Computed values

crystal & symmetry & theory & frequency-pressure slope of the highest phonon mode [cm-1/GPa] & Grüneisen parameter of the highest-frequency mode & lowest Grüneisen parameter among modes from 50 cm-1 upward & volumetric elastic modulus [GPa] & observed \\
\hline
ZrO2 & P42/nmc & r²SCAN & 5.0 & 1.42 & -1.71 & 182 & ZrO2 (P21/c): bulk modulus 187 GPa (single crystal, average of single-crystal elastic constants from Brillouin scattering) \\